DFT results

When bulk SnSe (orthorhombic (GeS-type, Pnma)) is measured, the smallest direct gap is 1.07 eV (single crystal, 20 K, photoreflectance). We ran HSE06 on rock-salt SnSe(001) surface (Fm3̄m, No. 225) (11.9 Å slab) and found that its calculated E_g (direct) is 0.607 eV. When In2O3 (Ia-3) is measured, the electron affinity is 4.5 eV. We ran PBE+D3(BJ) on corundum-type In₂O₃(0001) surface (12.3 Å slab) and found that its EA is 4.82 eV. When the (110) surface of TiTaSi4 (C2/m) (6.9 Å film) is calculated with WC, the density of states within about 0.2 eV of the Fermi energy is 0.617 states/eV per atom. When the (10-10) surface of C14 ZrMn2 (P63/mmc) (12.6 Å film) is calculated with GGA-PBEsol, the density of states within about 0.2 eV of the Fermi energy is 1.289 states/eV per atom, the spin polarization near the Fermi level is 16.05 % and the max. atomic spin moment m_s is 2.961 μB.